Calculated properties

Calculations on MgAg in Pm-3m (on the lattice of YAg) with PBEsol (remark: without LO-TO splitting) yield a highest Γ-point phonon frequency of 106 cm^-1.

Calculations on WMoS₄ in Pmma, #51 (pressurized to 2 GPa) with PBE+D3(BJ) yield a calculated energy band gap of 0.63 eV. In experiments on WMoS4 (alloy, P63/mmc) at ambient pressure, the band gap is 1.4 eV (photoluminescence at ambient conditions).

Calculations on VCuI2F in P2/m with PBEsol yield a formation enthalpy of -0.77 eV/atom.

Calculations on marcasite-type ruthenium diarsenide in Pnnm, #58 with PBE yield a cell parameter a of 5.493 angstrom, a length of lattice vector b of 6.248 angstrom, a unit cell dimension c of 3.013 angstrom, a theoretical density of 8.059 g/cm^3 and a ⟨d_NN⟩ of 2.468 angstrom. As measured, RuAs2 (Pnnm) has a = 5.41, b = 6.17 Å (on the paper's own axes) and a density of 8.364 g/cm³ (loellingite, 298 K).

Calculations on MoRu₃ in P3m1, #156 with PBE yield a mean density of states in a window of roughly ±0.4 eV centred on E_F of 0.942 states/eV per atom.

Calculations on Mo₃ReS₈ in P6̄m2, #187 with PBE+D3(BJ) yield a cell parameter a of 3.145 angstrom, a unit cell dimension c of 23.98 angstrom, a theoretical density of 5.907 g/cm^3, a ⟨d_NN⟩ of 2.398 angstrom, a shortest Re–neighbor distance in the first coordination shell of 2.396 angstrom and a longest center-to-vertex distance in the Re coordination polyhedron of 2.396 angstrom.

Calculations on sulfur diiodide (SI₂) in P4₂/mnm, #136 (lattice parameters set to SeI₂ values) with rev-vdW-DF2 yield a m_h* (harmonic average over directions) of 1.655 m0, a Voigt–Reuss–Hill shear modulus of 3.55 GPa, a Hill Young's modulus E_H of 9.09 GPa, a C11 of 6.81 GPa and a C12 of 5.34 GPa.

With r²SCAN, we obtain for LiCo₂VO₆ in C2/m, #12 a net spin moment of 0.00 μB/atom.

With MACE-MPA-0 (machine-learned potential), we obtain for RuCu₂Al₆ in I4/mmm, #139 a C44 of 51.67 GPa, a ν_VRH of 0.321, a polycrystalline P-wave velocity of 5.879 km s⁻¹, a polycrystalline transverse sound velocity of 3.016 km s⁻¹ and a Debye temperature (elastic) of 395.0 K.

Calculations on MgMnGe2N4 in Cm with LDA (remark: not the ground state) yield a net spin moment of 0.61 μB/atom.

Calculations on Li₂CoNiO₄ in Imma, #74 (initial space group Imma (variant 1)) with r²SCAN (remark: doubtful: it includes the strain energy of another functional's geometry) yield a formation enthalpy of -1.68 eV/atom.

Calculations on RuNiSnSi in Pmn2₁, #31 with PBE yield a cell parameter a of 3.682 angstrom, a length of lattice vector b of 6.275 angstrom, a unit cell dimension c of 5.525 angstrom, a theoretical density of 7.975 g/cm^3, a ⟨d_NN⟩ of 2.414 angstrom and a shortest Ru–neighbor distance in the first coordination shell of 2.357 angstrom.

With PBEsol, we obtain for ZrTa5C6 in P-3m1 a formation enthalpy of -0.73 eV/atom.

With r²SCAN, we obtain for Ni2Cu5 in R-3m (+2.4% biaxial strain in the (0001) plane) a mean density of states in a window of roughly ±0.2 eV centred on E_F of 0.528 states/eV per atom.

Calculations on Ti₃C₂ in R3m, #160 with PBE yield a cell volume per atom of 12.2 Å3/atom.

With MACE-MPA-0 (machine-learned potential), we obtain for MnFe2Co in P3m1 a formation enthalpy of 0.07 eV/atom.

Calculations on La₂CuVO₆ in P4/mmm, #123 with PET-OMat-S (machine-learned potential) yield a cell volume per atom of 12.1 Å3/atom.

With PET-OMat-S (machine-learned potential), we obtain for B2 TiRu in Pm-3m (-2.4% uniaxial strain along [110]) a lowest zone-centre optic mode frequency (negative when imaginary) of 209.9 cm^-1.

Calculations on Pt₂PdNiSi₄ in Pm, #6 ((001) in-plane biaxial strain of -1%) with PBEsol yield a mean density of states in a window of roughly ±0.2 eV centred on E_F of 0.271 states/eV per atom, a strain energy of 2.613 meV/atom and a mean in-plane normal stress in the tension-positive convention of -2.905 GPa.

With PBE+D3, we obtain for copper indium disulfide (CuInS₂) in P3m1, #156 a formation enthalpy of -0.51 eV/atom. As measured, CuInS2 (I-42d) has a formation enthalpy of -221.7 kJ/mol.

Calculations on ZnN₂H₄Se in P2₁, #4 (lattice parameters set to ZnN₂H₄Te values) with PET-OMAD-S (machine-learned potential) yield a lowest zone-centre optic mode frequency (negative when imaginary) of 53.82 cm^-1.

Calculations on Ge2ZrTiO6 in I4mm with SevenNet-0 (machine-learned potential) yield a lowest zone-centre optic mode frequency (negative when imaginary) of -181.4 cm^-1.

Calculations on barium monogermanide (BaGe) in Cmcm, #63 ([100] axis strained uniaxially by +1%) with PET-MAD-S 1.6 (machine-learned potential) yield a strain energy of 0.717 meV/atom and a uniaxial stress σ (positive in tension) of 0.710 GPa.

With PBE+U, we obtain for a sheet of FeGaO2Cl2 a largest local magnetic moment (spin contribution) of 4.117 μB.